Simulation summary

Q: What does DFT (PBEsol) give for Ta2GeSi3 [P4mm]?
A: The atomic volume is 14.8 Å3/atom.

Q: What does r2SCAN meta-GGA give for tetragonal CaAl₂S₄ [I4̄, no. 82]?
A: The atomic volume is 23.2 Å3/atom.

Q: What does optB88-vdW give for half-Heusler ScPdSb (pressurized to 3 GPa)?
A: The atomic volume is 21.3 Å3/atom.

Q: What does WC give for rock-salt SrTe (under biaxial strain of -0.8% in the (001) plane)?
A: The atomic volume is 35.4 Å3/atom.

Q: What does PET-OMat-S (machine-learned potential) give for trigonal SrAs₂O₆ [P3̄1m, no. 162]?
A: The atomic volume is 13.0 Å3/atom.

Task: estimate the PET-OMAD-S (machine-learned potential) result for NiCuAl [P3m1].
Answer: atomic volume 12.1 Å3/atom

Task: estimate the MACE-MPA-0 (machine-learned potential) result for cristobalite-type BPO4 [I-4] (+1.5% biaxial strain in the (110) plane).
Answer: atomic volume 11.3 Å3/atom
As measured, unstrained BPO4 (I-4) has a volume of 10.38 Å³/atom (diffraction).

Task: estimate the PET-MAD-S 1.6 (machine-learned potential) result for zinc-blende InP [F4̄3m, no. 216] (pressurized to 2 GPa).
Answer: atomic volume 25.0 Å3/atom
In experiments on InP (F-43m) at ambient pressure, the volume is 25.41 Å³/atom (diffraction).

Q: What does PET-OMAD-S (machine-learned potential) give for InAlSb2 [P-4m2] (-2.25% biaxial strain in the (001) plane)?
A: The atomic volume is 31.0 Å3/atom.

Q: What does DFT-LDA give for trigonal YAl₂Si₂ [P3̄m1, no. 164]?
A: The atomic volume is 19.2 Å3/atom.
Experiment gives YAl2Si2 (P-3m1) a volume of 20.06 Å³/atom (diffraction).

Q: What does PET-OMAD-S (machine-learned potential) give for tetragonal BeZnS₂ [P4̄m2, no. 115]?
A: The atomic volume is 16.6 Å3/atom.

Task: estimate the DFT (PBEsol) result for face-centered cubic Pd (under biaxial strain of +2.25% in the (001) plane).
Answer: atomic volume 14.7 Å3/atom
In experiments on unstrained Pd (Fm-3m), the volume is 14.71 Å³/atom (diffraction).

Q: What does DFT-LDA give for RuMg [P-6m2]?
A: The atomic volume is 14.5 Å3/atom.

Task: estimate the rev-vdW-DF2 result for rhombohedral HfSiC₂ [R3m, no. 160].
Answer: atomic volume 13.2 Å3/atom

Q: What does r2SCAN+rVV10 give for δ-HAlO₂ [Pmn2₁, no. 31]?
A: The atomic volume is 7.0 Å3/atom.
Experimentally, it has a volume of 7.05 Å³/atom (diffraction).

Task: estimate the PET-OMAD-S (machine-learned potential) result for WC-type ZrS [P6̄m2, no. 187].
Answer: atomic volume 17.3 Å3/atom
As measured, ZrS (P4/nmm) has a volume of 19.88 Å³/atom (diffraction).

Task: estimate the DFT (PBEsol) result for trigonal Ta₂NbCN₂ [P3m1, no. 156].
Answer: atomic volume 10.8 Å3/atom

Q: What does PET-OMAD-S (machine-learned potential) give for tetragonal Li₂CaSiO₄ [I4̄2m, no. 121]?
A: The atomic volume is 10.2 Å3/atom.
Experiment gives it a volume of 10.33 Å³/atom (diffraction).

Task: estimate the PET-MAD-S 1.6 (machine-learned potential) result for CrB-type ZrNi.
Answer: atomic volume 16.6 Å3/atom
When ZrNi (Cmcm) is measured, the volume is 16.65 Å³/atom (diffraction).

Q: What does DFT (PBEsol) give for alpha-Zr₂N₂S (pressurized to 4 GPa)?
A: The atomic volume is 13.9 Å3/atom.
Measurements on Zr2N2S (P-3m1) at ambient pressure find a volume of 14.43 Å³/atom (diffraction).

Q: What does PET-OMAD-S (machine-learned potential) give for trigonal PbAs₂O₆ [P3̄1m, no. 162]?
A: The atomic volume is 13.0 Å3/atom.

Task: estimate the DFT-LDA result for γ-TiAl [P4/mmm, no. 123] (pressurized to 8 GPa).
Answer: atomic volume 14.5 Å3/atom

Task: estimate the PET-OMat-S (machine-learned potential) result for trigonal TiWN [P3m1, no. 156].
Answer: atomic volume 12.3 Å3/atom

Q: What does GFN1-xTB (tight binding) give for tetragonal SnSi₅ [I4̄m2, no. 119] (under biaxial strain of -3% in the (001) plane)?
A: The atomic volume is 22.7 Å3/atom.

Q: What does DFT (PBEsol) give for phase III KNO₃?
A: The atomic volume is 15.2 Å3/atom.
Experiment gives KNO3 (R3m) a volume of 15.92 Å³/atom (diffraction).

Task: estimate the DFT-LDA result for beta-SrCN2 [R-3m] (-0.8% biaxial strain in the (0001) plane).
Answer: atomic volume 16.2 Å3/atom
When unstrained SrCN2 (R-3m) is measured, the volume is 17.12 Å³/atom (293 K, diffraction).

Q: What does vdW-DF give for antifluorite Li₂Te [Fm3̄m, no. 225] (uniaxial strain ε = +2.4% along [111])?
A: The atomic volume is 24.9 Å3/atom.
In experiments on unstrained Li2Te (Fm-3m), the volume is 22.93 Å³/atom (diffraction).

Task: estimate the DFT (PBEsol) result for cubic BaF₂.
Answer: atomic volume 19.2 Å3/atom
In experiments on it, the volume is 19.86 Å³/atom (diffraction).

Task: estimate the r2SCAN meta-GGA result for trigonal HfTaCN [P3m1, no. 156].
Answer: atomic volume 11.4 Å3/atom

Q: What does DFT (PBEsol) give for tetragonal NbZr₃N₄ [P4/mmm, no. 123]?
A: The atomic volume is 11.5 Å3/atom.

Task: estimate the DFT (PBEsol) result for CuAu-ordered InGaP2 [P-4m2].
Answer: atomic volume 22.6 Å3/atom

Task: estimate the r2SCAN meta-GGA result for zinc-blende AlAs [F4̄3m, no. 216] (under biaxial strain of -2.25% in the (001) plane).
Answer: atomic volume 22.3 Å3/atom
When unstrained AlAs (F-43m) is measured, the volume is 22.67 Å³/atom (diffraction).